Mn3Al2Si (Cmmm)
functional: r2SCAN
remark: doubtful: it relaxed to a cell whose proportions differ from the given one's by over 8%
cell volume per atom: 12.7 Å^3/atom

Pd3Se2 (R32)
functional: RPA@r2SCAN
formation energy from the elements: -0.27 eV atom⁻¹

TaMnIr2 (Pmmm), at 8 GPa
functional: LDA
remark: not the ground state
mean density of states in a window of roughly ±0.4 eV centred on EF: 0.891 states/eV per atom
maximum local spin moment: 1.656 μ_B

Ag2SnBi (P3m1)
functional: MGGAC
calculated Eg: 0.00 eV

YHfZr6Cu4 (I4mm)
functional: MACE-MPA-0 (machine-learned potential)
formation energy from the elements: -0.11 eV atom⁻¹

Cs2AgSiBr5Cl (I4mm)
functional: LAK
calculated Eg: 0.00 eV

ErNiGa5 (P4/mmm)
functional: SevenNet-0 (machine-learned potential)
elastic stiffness constant C44: 21.20 GPa
isotropic Poisson ratio (VRH): 0.357
polycrystalline P-wave velocity: 3.736 km s⁻¹
polycrystalline shear wave velocity: 1.762 km s⁻¹
θD from elastic constants: 227.3 K

Ba5SrLa2Zn8 (I4/mmm)
functional: PET-MAD-S 1.6 (machine-learned potential)
remark: without LO-TO splitting
maximum zone-center phonon frequency (no LO-TO splitting): 117 cm^-1

Fe3Sn2 (R-3m), -1.5% biaxial strain in the (0001) plane
functional: mBEEF
net spin moment: 1.32 μ_B/atom
experiment: Fe3Sn2 (R-3m): net moment 1.26 μB/atom (roughly, at 5 K, by magnetometry, on a single crystal)

Zr2Mo3WO16 (P1), -1% biaxial strain in the (001) plane
functional: r2SCAN
calculated Eg: 3.36 eV

Mo2GaC MAX phase, -0.8% uniaxial strain along [0001]
functional: PBEsol
cell volume per atom: 13.0 Å^3/atom

FePt6Ni (P4/mmm), +2% biaxial strain in the (001) plane
functional: PBEsol
unit cell dimension a: 3.917 angstrom
cell parameter along the c axis: 7.474 angstrom
density: 18.61 g cm⁻³
mean NN distance: 2.705 angstrom
shortest bond length from Fe to its first coordination sphere: 2.703 angstrom
maximum first-shell bond length around iron: 2.770 angstrom

CsRhS2 (R-3m)
functional: GW (G₀W₀@r2SCAN)
calculated Eg: 1.74 eV

gupeiite (Fe3Si)
functional: SCAN+rVV10
mean density of states in a window of roughly ±0.2 eV centred on EF: 0.718 states/eV per atom
mean magnitude of the group velocity on the Fermi surface: 4.010 10⁵ m/s
spin polarization P close to the Fermi level: -36.36 %
maximum local spin moment: 2.558 μ_B
experiment: ordered moment 1.35 μB (DO3 ordered, for Fe, polarized neutron diffraction)

C20H17ClN2O4 (P1), at 2 GPa
functional: r2SCAN+D3(BJ)
calculated Eg: 3.31 eV

Ni3Sn (Fm-3m)
functional: PBEsol
cell volume per atom: 12.5 Å^3/atom
experiment: volume 13.37 Å³/atom (diffraction)